DFT results

According to DFT (PBEsol), TiMoN2 (P-3m1) has a ρ of 7.434 g cm⁻³, an average nearest-neighbor distance of 2.127 Å, a unit cell dimension a of 2.832 Å, a lattice parameter c of 5.528 Å and an average Ti-site bond length (6 nearest neighbors) of 2.113 Å.

According to rev-vdW-DF2, WBiI (P-6m2, #187) has a ρ of 11.30 g cm⁻³, an average nearest-neighbor distance of 2.864 Å, a unit cell dimension a of 3.395 Å, a lattice parameter c of 15.30 Å and an average Bi-site bond length (3 nearest neighbors) of 2.898 Å.

According to DFT (PBEsol), Ga2NP (R-3m) has a ρ of 5.950 g cm⁻³, an average nearest-neighbor distance of 2.282 Å, a unit cell dimension a of 3.221 Å, a lattice parameter c of 17.19 Å and an average Ga-site bond length (6 nearest neighbors) of 2.355 Å.

At the DFT (PBE) level, HfZrO$_4$ (I-4m2, #119) shows a ρ of 6.428 g cm⁻³, an average nearest-neighbor distance of 2.075 Å, a unit cell dimension a of 4.018 Å, a lattice parameter c of 10.68 Å and an average Zr-site bond length (6 nearest neighbors) of 2.110 Å.

According to PBE+D3(BJ), 1T-TaS$_2$ has a ρ of 7.342 g cm⁻³, an average nearest-neighbor distance of 2.466 Å, a unit cell dimension a of 3.327 Å, a lattice parameter c of 5.782 Å and an average Ta-site bond length (6 nearest neighbors) of 2.466 Å. Experimentally, it has a density of 7.1 g/cm³ (1s, pycnometry) and a = 3.367, c = 5.902 Å (powder XRD).

At the DFT (PBE) level, HfZr$_3$Se$_8$ (C2/m, #12) shows a ρ of 6.708 g cm⁻³, an average nearest-neighbor distance of 2.690 Å, a unit cell dimension a of 15.74 Å, a cell parameter along the b axis of 5.019 Å, a lattice parameter c of 6.797 Å and a β (conventional cell) of 92.14 °.

According to r2SCAN meta-GGA, MgTiO$_3$ (P4mm, #99) has a ρ of 3.219 g cm⁻³, an average nearest-neighbor distance of 1.874 Å, a unit cell dimension a of 3.692 Å, a lattice parameter c of 4.549 Å and an average Mg-site bond length (12 nearest neighbors) of 2.663 Å. Measurements on MgTiO3 (hexagonal, R-3) find a density of 3.91 g/cm³.

According to r²SCAN+D3(BJ), SiBr4 (P-43m) has a ρ of 3.263 g cm⁻³, an average nearest-neighbor distance of 2.193 Å, a unit cell dimension a of 5.614 Å and an average Si-site bond length (4 nearest neighbors) of 2.193 Å. Experimentally, SiBr4 (phase not stated) has a density of 3.292 g/cm³ (194 K, solid).

At the DFT (PBEsol) level, TiVGe2 (Cmmm) shows a ρ of 6.867 g cm⁻³, an average nearest-neighbor distance of 2.538 Å, a unit cell dimension a of 3.509 Å, a cell parameter along the b axis of 4.518 Å, a lattice parameter c of 7.445 Å and an average V-site bond length (12 nearest neighbors) of 2.757 Å.

At the r2SCAN meta-GGA level, filled skutterudite NaCo4Sb12 shows a ρ of 7.541 g cm⁻³, an average nearest-neighbor distance of 2.594 Å, a unit cell dimension a of 9.115 Å and an average Co-site bond length (6 nearest neighbors) of 2.545 Å.

According to r2SCAN meta-GGA, PbMo$_3$C$_2$Ge$_2$ (Cmm2, #35) has a ρ of 7.411 g cm⁻³, an average nearest-neighbor distance of 2.213 Å, a unit cell dimension a of 5.971 Å, a cell parameter along the b axis of 8.660 Å, a lattice parameter c of 5.758 Å and an average Mo-site bond length (2 nearest neighbors) of 1.967 Å.

According to r2SCAN meta-GGA, Sc2InGaSe6 (R3) has a ρ of 5.135 g cm⁻³, an average nearest-neighbor distance of 2.618 Å, a unit cell dimension a of 6.769 Å, a lattice parameter c of 18.29 Å and an average Se-site bond length (4 nearest neighbors) of 2.711 Å.

At the DFT (PBEsol) level, MgHg$_2$S$_2$Se (P3m1, #156) shows a ρ of 6.133 g cm⁻³, an average nearest-neighbor distance of 2.532 Å, a unit cell dimension a of 4.177 Å, a lattice parameter c of 10.19 Å and an average Hg-site bond length (4 nearest neighbors) of 2.579 Å.

At the DFT (PBE) level, fluorite-type CoSi$_2$ ((001)-plane biaxial strain: -1.2%) shows a ρ of 5.009 g cm⁻³, an average nearest-neighbor distance of 2.314 Å, a distance from silicon to the closest atom in its first coordination shell of 2.314 Å, a largest Si–ligand distance in the first coordination shell of 2.314 Å and a perpendicular strain ε$_⊥$ along the (001) normal of 1.642 %. Experimentally, unstrained CoSi2 (fluorite, Fm-3m) has a density of 4.94 g/cm³ (pycnometry).

At the rev-vdW-DF2 level, MoReSe$_4$ (P-6m2, #187) shows a ρ of 8.170 g cm⁻³, an average nearest-neighbor distance of 2.537 Å, a unit cell dimension a of 3.305 Å, a lattice parameter c of 12.85 Å and an average Se-site bond length (3 nearest neighbors) of 2.537 Å.

According to DFT (PBE), BaPbTiSnO$_6$ (F-43m, #216) (uniaxial strain ε = -2.4% along [001]) has a ρ of 7.530 g cm⁻³, an average nearest-neighbor distance of 2.157 Å, a distance from oxygen to the closest atom in its first coordination shell of 1.934 Å, a largest O–ligand distance in the first coordination shell of 2.100 Å and an average transverse strain of 0.695 %.

According to DFT (PBEsol), BaSO3 (P21/m) has a ρ of 4.523 g cm⁻³, an average nearest-neighbor distance of 1.787 Å, a unit cell dimension a of 4.622 Å, a cell parameter along the b axis of 5.461 Å, a lattice parameter c of 6.578 Å and a β (conventional cell) of 106.0 °. In the lab, it shows a density of 4.44 g/cm³ (monoclinic, 298 K).

According to r²SCAN+D3(BJ), WSeS (P-3m1) has a ρ of 8.498 g cm⁻³, an average nearest-neighbor distance of 2.468 Å, a unit cell dimension a of 3.231 Å, a lattice parameter c of 25.49 Å and an average W-site bond length (6 nearest neighbors) of 2.469 Å.

At the DFT (PBEsol) level, TiMnO$_4$ (Cmmm, #65) shows a ρ of 4.732 g cm⁻³, an average nearest-neighbor distance of 1.896 Å, a unit cell dimension a of 6.327 Å, a cell parameter along the b axis of 6.384 Å, a lattice parameter c of 2.898 Å and an average Ti-site bond length (6 nearest neighbors) of 1.946 Å.

At the DFT (PBEsol) level, Y$_5$Ga$_2$N$_7$ (R3m, #160) shows a ρ of 5.046 g cm⁻³, an average nearest-neighbor distance of 2.121 Å, a unit cell dimension a of 3.561 Å, a lattice parameter c of 61.33 Å and an average Y-site bond length (4 nearest neighbors) of 2.226 Å.

According to DFT (PBEsol), Li2BiNbO6 (P4/m) has a ρ of 5.686 g cm⁻³, an average nearest-neighbor distance of 2.067 Å, a unit cell dimension a of 5.475 Å, a lattice parameter c of 4.011 Å and an average Bi-site bond length (6 nearest neighbors) of 2.062 Å.

According to rev-vdW-DF2, TaMoSe$_3$Te (P3m1, #156) has a ρ of 7.908 g cm⁻³, an average nearest-neighbor distance of 2.608 Å, a unit cell dimension a of 3.430 Å, a lattice parameter c of 26.44 Å and an average Ta-site bond length (6 nearest neighbors) of 2.644 Å.

At the DFT (PBEsol) level, RbScOSe (Pmm2, #25) shows a ρ of 3.579 g cm⁻³, an average nearest-neighbor distance of 2.339 Å, a unit cell dimension a of 3.551 Å, a cell parameter along the b axis of 4.473 Å, a lattice parameter c of 6.583 Å and an average Sc-site bond length (2 nearest neighbors) of 2.001 Å.

At the DFT-LDA level, MgBe$_2$Zn$_3$Se$_6$ (P31m, #157) shows a ρ of 4.864 g cm⁻³, an average nearest-neighbor distance of 2.305 Å, a unit cell dimension a of 6.681 Å, a lattice parameter c of 6.291 Å and an average Be-site bond length (4 nearest neighbors) of 2.225 Å.

At the DFT (PBEsol) level, BaCuSnSe$_4$ (I4mm, #107) shows a ρ of 5.628 g cm⁻³, an average nearest-neighbor distance of 2.746 Å, a unit cell dimension a of 4.745 Å, a lattice parameter c of 16.66 Å and an average Se-site bond length (2 nearest neighbors) of 2.657 Å.

According to DFT (PBEsol), Y$_4$AlN$_5$ (R-3m, #166) has a ρ of 5.736 g cm⁻³, an average nearest-neighbor distance of 2.342 Å, a unit cell dimension a of 3.348 Å, a lattice parameter c of 40.50 Å and an average Y-site bond length (6 nearest neighbors) of 2.394 Å.

According to DFT (PBEsol), FeCSe3 (R-3c) has a ρ of 6.314 g cm⁻³, an average nearest-neighbor distance of 1.971 Å, a unit cell dimension a of 5.758 Å, a lattice parameter c of 16.75 Å and a first-shell ⟨d⟩ at the Se site of 1.865 Å.

At the DFT (PBEsol) level, C15 ZrMn$_2$ (Fd-3m, #227) shows a ρ of 8.043 g cm⁻³, an average nearest-neighbor distance of 2.589 Å, a unit cell dimension a of 6.925 Å and an average Mn-site bond length (6 nearest neighbors) of 2.448 Å.

According to r2SCAN meta-GGA, 4H-SiC (P6$_3$mc, #186) (relaxed from P63mc) has a ρ of 3.225 g cm⁻³, an average nearest-neighbor distance of 1.884 Å, a unit cell dimension a of 3.077 Å, a lattice parameter c of 10.07 Å and a closest interatomic contact involving silicon of 1.883 Å. In experiments on it, the density is 3.2 g/cm³ (4-layer polytype, ceramic, sintered, mixed 4H/6H, powder with 1.69 wt% O) and a = 3.081, c = 10.085 Å (4H).

According to DFT (PBE), Pb$_2$HgSe$_3$ (P-3m1, #164) has a ρ of 8.404 g cm⁻³, an average nearest-neighbor distance of 2.946 Å, a unit cell dimension a of 8.456 Å, a lattice parameter c of 5.436 Å and a first-shell ⟨d⟩ at the Pb site of 2.996 Å.

At the DFT (PBEsol) level, CsSrF$_3$ (R-3c, #167) shows a ρ of 4.394 g cm⁻³, an average nearest-neighbor distance of 2.507 Å, a unit cell dimension a of 6.700 Å, a lattice parameter c of 16.19 Å and an average Sr-site bond length (6 nearest neighbors) of 2.385 Å.

At the DFT (PBE) level, tetragonal AgGaS$_2$ shows a ρ of 4.492 g cm⁻³, an average nearest-neighbor distance of 2.390 Å, a unit cell dimension a of 5.784 Å, a lattice parameter c of 10.68 Å and an average S-site bond length (4 nearest neighbors) of 2.447 Å. In experiments on it, the density is 4.702 g/cm³ (298 K) and a = 5.75, c = 10.29 Å (chalcopyrite, 298 K).